Calculated properties

Compound  Symmetry  Method  Result  measured
Cu2NaO3  #65  r2SCAN meta-GGA  magnetic moment 0.0 μB/atom  -
V2O3F3  Pm  r2SCAN+U+rVV10  formation energy -2.5 eV/atom  -
LiO4Re  #186  r2SCAN+U  atomic volume 25 Å3/atom  LiO4Re (P-1): volume 14.47 Å³/atom (diffraction)
Mn3S2Se  #63  HSE06 hybrid DFT  atomic volume 18 Å3/atom  -